DFT results

L10 CoPt [P4/mmm] (spins alternating (100) planes) was studied in PBEsol, where its volume per atom equals 12.9 Å3/atom. When CoPt (P4/mmm) is measured, the volume is 13.34 Å³/atom (diffraction).
Mn2Sb2Yb [P-3m1] (-2% equibiaxial strain in (0001)) was studied in PBE, where its calculated VBM–CBM gap equals 0.00 eV. In the lab, unstrained Mn2Sb2Yb (P-3m1) shows a band gap of 0.4 eV (single crystal, thermal activation of resistance).
Within rev-vdW-DF2, ordered Ta0.5Nb0.5P [Pmm2] (sheared by +3.6% between the [001] and [010] axes) is found to have an electronic density of states near the Fermi level (within about 0.2 eV) of 0.203 states/eV per atom, a total energy per atom referenced to zero strain of 12.56 meV atom⁻¹ and a shear stress τ of 6.966 GPa.
Within PBE, ordered Mg0.25Zn0.75O [R-3m] is found to have a lattice constant a of 3.051 angstrom, a unit-cell parameter c of 29.82 angstrom, a crystallographic density Dx of 5.894 g/cm^3 and a mean distance to the closest neighbouring atom of 2.149 angstrom.
Within r2SCAN, C2HfTa [Cm] (-2% equibiaxial strain in (001)) (remark: doubtful) is found to have a total energy per atom referenced to zero strain of 21.17 meV atom⁻¹.
Within SCAN, a 2D sheet of CdI2 is found to have an E_vac − E_CBM of 3.80 eV.
CdCu [P4mm] was studied in PBEsol, where its crystallographic density Dx equals 9.431 g/cm^3, its mean distance to the closest neighbouring atom equals 2.636 angstrom, its lattice constant a equals 3.047 angstrom and its mean distance between the Cd site and its first-shell neighbors equals 2.876 angstrom.
Within revPBE, ordered Cd0.5Hg0.5Se [P-4m2] (-0.5% equibiaxial strain in (001)) is found to have a volume per atom of 31.4 Å3/atom.